Simulation summary

Task: estimate the r2SCAN+U result for LiMnCl3 [R-3, rhombohedral].
Answer: largest local moment 4.49 μ_B, Js 0.00 T and energy of the lowest non-ferromagnetic order relative to the ferromagnetic state -1 meV per magnetic atom

Task: estimate the r2SCAN result for Gd3Pd2P4 [R-3m, rhombohedral].
Answer: largest local moment 7.02 μ_B, Js 0.00 T, modulus of the electron spin polarization P(EF) 0.0 % and energy of the lowest non-ferromagnetic order relative to the ferromagnetic state -7 meV per magnetic atom

Task: estimate the r2SCAN+rVV10 result for ordered HfI1.5Br0.5 [P2_1/m, monoclinic].
Answer: atomic volume 29.9 Å^3/atom

Task: estimate the r2SCAN+rVV10 result for 1T-TaTe2 [P-3m1, trigonal].
Answer: formation energy -0.39 eV atom⁻¹

Q: What does r2SCAN give for MnMo2O7 [R-3, rhombohedral]?
A: The atomic volume is 19.2 Å^3/atom.

Task: estimate the PBE result for ordered AuBr0.25Cl0.75 [Pmm2, orthorhombic] (compare: mixture).
Answer: equilibrium volume V0 (GGA-PBE) 32.83 Å^3/atom and PBE formation energy -0.218 eV atom⁻¹

Task: estimate the HSE06 result for Ba2CuAuAs2 [P-3m1, trigonal].
Answer: magnetic moment 0.00 μ_B/atom

In the lab, Sb2TeSe2 (R3m) shows a volume of 28.79 Å³/atom (diffraction).
Q: What does r2SCAN+D4 give for Sb2TeSe2 [R3m, rhombohedral]?
A: The atomic volume is 29.2 Å^3/atom.

Experimentally, MnO2 (P42/mnm) has a volume of 9.24 Å³/atom (diffraction).
Q: What does PBE give for MnO2 [P-3m1]?
A: The atomic volume is 9.4 Å^3/atom.

Task: estimate the r2SCAN result for ordered Ba1.5Sr0.5Hg [P4/mmm, tetragonal].
Answer: atomic volume 44.2 Å^3/atom

Experimentally, FeVMoO7 (P-1) has an ordered moment of 4 μB (for Fe, at 4 K, by neutron diffraction).
Q: What does PBE give for FeVMoO7 [P2/m, monoclinic]?
A: The largest local moment is 3.37 μ_B, the Js is 0.00 T and the energy of the lowest non-ferromagnetic order relative to the ferromagnetic state is -41 meV per magnetic atom.

Q: What does r2SCAN+rVV10 give for Cs3Mo2I9 [P-3m1, trigonal]?
A: The largest local moment is 2.27 μ_B, the Js is 0.00 T and the energy of the lowest non-ferromagnetic order relative to the ferromagnetic state is -23 meV per magnetic atom.

Q: What does r2SCAN give for Pd6Sn2Si [P-62m, hexagonal]?
A: The D_calc is 10.37 g/cc, the energy above the lowest-energy combination of other phases is -29 meV atom⁻¹, the cohesive energy is 4.59 eV atom⁻¹ and the electronic DOS g(EF) is 0.20 per eV per atom.

Q: What does r2SCAN give for Lu2Co15Cu2 [R-3m, rhombohedral]?
A: The largest local moment is 1.90 μ_B, the Js is 1.24 T, the modulus of the electron spin polarization P(EF) is 54 % and the energy of the lowest non-ferromagnetic order relative to the ferromagnetic state is 152 meV per magnetic atom.

Q: What does r2SCAN give for CeCuGe [P63/mmc]?
A: The D_calc is 7.22 g/cc, the energy above the lowest-energy combination of other phases is -66 meV atom⁻¹, the cohesive energy is 4.61 eV atom⁻¹ and the electronic DOS g(EF) is 0.29 per eV per atom.

Task: estimate the r2SCAN result for K2LiAlF6 [P4/mmm].
Answer: magnetic moment 0.00 μ_B/atom

Q: What does r2SCAN give for LuAuIn [P-62m, hexagonal] (spin polarisation off)?
A: The atomic volume is 21.8 Å^3/atom.

As measured, TlInS2 (layered, C2/c) has a smallest direct gap of 2.58 eV (10 K, absorption and reflection spectroscopy).
Q: What does HSE06 give for TlSe-type TlInS2 [I4/mcm]?
A: The calculated lowest direct bandgap is 1.49 eV.

Q: What does r2SCAN give for Th2CoSi3 [P6/mmm, hexagonal]?
A: The atomic volume is 19.8 Å^3/atom.

Task: estimate the r2SCAN result for Li3In2 [R-3m].
Answer: D_calc 4.39 g/cc, energy above the lowest-energy combination of other phases -8 meV atom⁻¹, cohesive energy 2.28 eV atom⁻¹ and electronic DOS g(EF) 0.20 per eV per atom

Q: What does r2SCAN give for Th2Mn2Ge2C [P4_2/nmc, tetragonal]?
A: The magnetic moment is 0.00 μ_B/atom.

Task: estimate the r2SCAN result for Li2TiF6 [P42/mnm].
Answer: K0 57 GPa

Q: What does r2SCAN give for FeBe3 [P3m1, trigonal]?
A: The shear modulus G is 141 GPa and the tensile modulus is 308 GPa.

Q: What does r2SCAN+rVV10 give for Cs2Ac3SbTe4 [R-3m, rhombohedral]?
A: The formation energy is -1.72 eV atom⁻¹.